First-principles data

Task: estimate the PBE0 result for bismuth indium sulfide (BiInS3) [P2_1/m, No. 11].
Answer: calculated VBM–CBM gap 2.64 eV
Experiment gives BiInS3 (Pnma) a band gap of 1.3 eV (film, 500 nm, optical absorption).

Task: estimate the DFT-LDA result for HfRe3S6Te2 [P3m1, No. 156].
Answer: calculated VBM–CBM gap 0.00 eV

Q: What does HSEsol give for Ga2AlP2Sb [P3m1, No. 156] (at 6 gigapascals)?
A: The calculated VBM–CBM gap is 0.61 eV.

Q: What does r2SCAN+D3(BJ) give for Ti3Se4Te2 [P3m1, No. 156] (fixed Hf3Se4Te2 cell)?
A: The calculated VBM–CBM gap is 0.00 eV.